## Ti4C3 [R-3m], +3% biaxial strain in the (10-10) plane
PBEsol results
cell volume per atom: 13 A^3/atom

## MnCoB4 [Pmm2], +1.2% biaxial strain in the (001) plane
CHGNet 0.3.0 (machine-learned potential) results
cell volume per atom: 8 A^3/atom

## ordered W0.5Mo0.5Te2 [P-6m2], at p = 3 GPa
r²SCAN+rVV10 results
cell volume per atom: 24 A^3/atom

## TiMoGeSi3 [C2]
RPBE results
cell volume per atom: 15 A^3/atom

## β-SrCN2
MACE-MPA-0 (machine-learned potential) results
cell volume per atom: 18 A^3/atom
experimental value: volume = 17.12 Å³/atom (293 K, diffraction)

## Ga3ScO6 [R3]
GFN1-xTB (tight binding) results
cell volume per atom: 10 A^3/atom

## Hg3S2Se [I-4m2]
SCAN results
cell volume per atom: 27 A^3/atom

## Li2TiWO6 [P4/m]
PBEsol results
cell volume per atom: 11 A^3/atom

## MoSSe [P3m1], (0001) in-plane biaxial strain of +3%
GFN1-xTB (tight binding) results
remark: doubtful: it relaxed to a cell whose proportions differ from the given one's by over 8%
cell volume per atom: 20 A^3/atom

## fluorite-type AuGa2
LDA results
cell volume per atom: 18 A^3/atom
experimental value: volume = 18.57 Å³/atom (diffraction)

## Al2PAs [Pmn21]
r²SCAN+rVV10 results
cell volume per atom: 22 A^3/atom

## Ga2S2Te [I41md], at p = 2 GPa
PBEsol results
cell volume per atom: 24 A^3/atom